compound, space group, case, theory, remark, result, observed
ordered Hf₀.₂₅Ti₀.₇₅N, "C2/m, no. 12", under biaxial strain of +3% in the (001) plane, DFT-r2SCAN, -, computed bandgap 0.0 eV, -
BGa₅N₆, "R3, no. 146", -, MACE-MPA-0+D3(BJ) (machine-learned potential), -, lowest zone-center optical phonon frequency (negative if imaginary) 143.7 cm^-1, -
AlO₆Sc₃, "R3, no. 146", -, DFT-r2SCAN, doubtful: it includes the strain energy of another functional's geometry, E_form -3.7 eV/atom, -
baddeleyite-type HfO₂, -, -, PET-OMat-S+D3(BJ) (machine-learned potential), -, mean atomic volume 11 Å³ per atom, volume 11.53 Å³/atom (diffraction)
C₃Ge₃Si₄Sn₂, "P3m1, no. 156", -, DFT-PBEsol, -, unit-cell edge length a 3.638 angstrom; cell length c 18.27 angstrom; theoretical density 4.788 g/cm3; average nearest-neighbor distance 2.137 angstrom, -
Ca6MgTl, R-3m, +1.5% biaxial strain in the (0001) plane, DFT-r2SCAN, -, perpendicular strain ε_⊥ along the (0001) normal -0.310 %, -
ordered Al₀.₅Ga₁.₅O₃, "R3, no. 146", under biaxial strain of -1% in the (0001) plane, PBE+D3, -, hole conductivity effective mass (directional harmonic mean) 1.439 m_e; energy relative to the unstrained structure 2.896 meV per atom; mean in-plane stress σ_∥ (positive = tensile) -4.861 GPa, -
zinc blende Si₀.₅Ge₀.₅, "F4̄3m, no. 216", under biaxial strain of +1% in the (001) plane, Tersoff (force field), -, energy relative to the unstrained structure 2.000 meV per atom; mean in-plane stress σ_∥ (positive = tensile) 1.490 GPa, -
Hg₃S₅TeZn₃, "P3m1, no. 156", -, DFT-r2SCAN, -, theoretical density 6.217 g/cm3; average nearest-neighbor distance 2.414 angstrom; unit-cell edge length a 4.080 angstrom; cell length c 20.12 angstrom; average Hg-site bond length (4 nearest neighbors) 2.574 angstrom, -
RhCo, R-3m, -0.8% uniaxial strain along [0001], DFT-PBEsol, doubtful, net magnetic moment μ 1.0 μB per atom, -
AuGe₂Pt, "Pnnm, no. 58", -, PW91, -, N(E) within ~0.2 eV of E_F 0.378 states/eV per atom, -
MoSeTe, "R3m, no. 160", under biaxial strain of +2% in the (0001) plane, GW (G0W0@PBE), -, computed bandgap 0.7 eV, -
Mo, Im-3m, -, EAM (force field), -, Voigt–Reuss–Hill shear modulus 123.7 GPa; E_Hill 320.5 GPa; elastic stiffness coefficient c11 449.4 GPa; elastic stiffness coefficient c12 167.1 GPa; elastic stiffness coefficient c44 113.2 GPa; ν_H 0.295, "shear modulus 121 GPa (bcc), Young's modulus 330 GPa (bcc), C11 465 GPa (bcc, single crystal), C12 176 GPa (single crystal, 293 K, ultrasonic), C44 109.2 GPa (bcc, 298 K), Poisson's ratio 0.293 (bcc)"
ordered CdS₀.₇₅Se₀.₂₅, "C2/m, no. 12", under biaxial strain of -1.5% in the (001) plane, DFT-PBE, -, N(E) within ~0.2 eV of E_F 0.061 states/eV per atom; energy relative to the unstrained structure 4.173 meV per atom; mean in-plane stress σ_∥ (positive = tensile) -1.900 GPa, -
Ag2AuSn, P3m1, +1% biaxial strain in the (0001) plane, RPBE, -, mean atomic volume 21 Å³ per atom, -
rock salt LaP, "Fm3̄m, no. 225", -, DFT-PBE, -, Voigt–Reuss–Hill shear modulus 46.18 GPa; E_Hill 114.7 GPa; elastic stiffness coefficient c11 166.5 GPa; elastic stiffness coefficient c12 27.87 GPa; elastic stiffness coefficient c44 35.00 GPa, -
TiAu2, I4/mmm, -, DFT-r2SCAN, -, lowest zone-center optical phonon frequency (negative if imaginary) 116.0 cm^-1, -
CoFeMnPd, "Amm2, no. 38", under biaxial strain of +1.5% in the (001) plane, DFT-PBE, -, N(E) within ~0.2 eV of E_F 0.842 states/eV per atom; spin polarization near E_F -60.77 %; largest local magnetic moment (spin contribution) 3.604 μ_B; energy relative to the unstrained structure 4.904 meV per atom; mean in-plane stress σ_∥ (positive = tensile) 3.934 GPa, -
BCaNi₆Zr, "P4mm, no. 99", -, PET-OMat-S (machine-learned potential), -, elastic stiffness coefficient c44 52.53 GPa, -
ordered CuIn₀.₅Ga₀.₅O₂, "P3̄m1, no. 164", "+2.4% (0001) biaxial strain, out-of-plane dimension fixed", DFT-PBE, -, computed bandgap 0.2 eV, -
A15 SiTa₃, -, -, SevenNet-l3i5 (machine-learned potential), -, mean atomic volume 17 Å³ per atom, -
LuSc2N3, Immm, -, MACE-MPA-0 (machine-learned potential), -, E_form -1.9 eV/atom, -
CdMgS₃Zn, "P3m1, no. 156", -, MACE-MPA-0 (machine-learned potential), without LO-TO splitting, highest-frequency Γ mode without LO–TO splitting 346 cm^-1, -
S₂Zr, -, sheet, GFN1-xTB (tight binding), -, lowest zone-center optical phonon frequency (negative if imaginary) 164.3 cm^-1, -